LDA run on In2CdO4 (I4/mmm), at 4 GPa finished: D(E) averaged from about 0.2 eV below to about 0.2 eV above E_F = 0.084 states/eV per atom
PBEsol run on GeSi2 (C2/m), +1.2% uniaxial strain along [100] finished: lowest q = 0 optical phonon frequency ν_opt (minus sign if imaginary) = 97.82 cm-1
PW91 run on tetragonal palladium dioxide (No. 136), under an applied pressure of 8 GPa finished: D(E) averaged from about 0.2 eV below to about 0.2 eV above E_F = 0.805 states/eV per atom
HSE06@PBE run on rhombohedral yttrium orthoaluminate (No. 167), under biaxial strain of +1.5% in the (0001) plane finished: calculated minimum direct band gap = 6.867 eV
PBEsol run on tetragonal Ru2ZrBa3O9 (No. 123) finished: mean atomic volume = 13.3 Å³ per atom [experimental value: Ru2ZrBa3O9 (P63/mmc): volume 13.76 Å³/atom (diffraction)]
MACE-MPA-0 (machine-learned potential) run on monoclinic ordered In0.4Ga0.2Al0.4P (No. 8), under biaxial strain of +2.25% in the (100) plane, other dimensions fixed finished: E(ε) − E(0) = 13.60 meV atom⁻¹, average in-plane normal stress (+ tensile, − compressive) = 4.004 GPa
MACE-MPA-0 (machine-learned potential) run on Ge3CO8 (C2) (remark: without LO-TO splitting) finished: highest optical phonon frequency at Γ = 947 cm-1
MACE-MPA-0 (machine-learned potential) run on SnO2 (C2/c) finished: mean atomic volume = 17.0 Å³ per atom [experimental value: SnO2 (P42/mnm): volume 11.97 Å³/atom (diffraction)]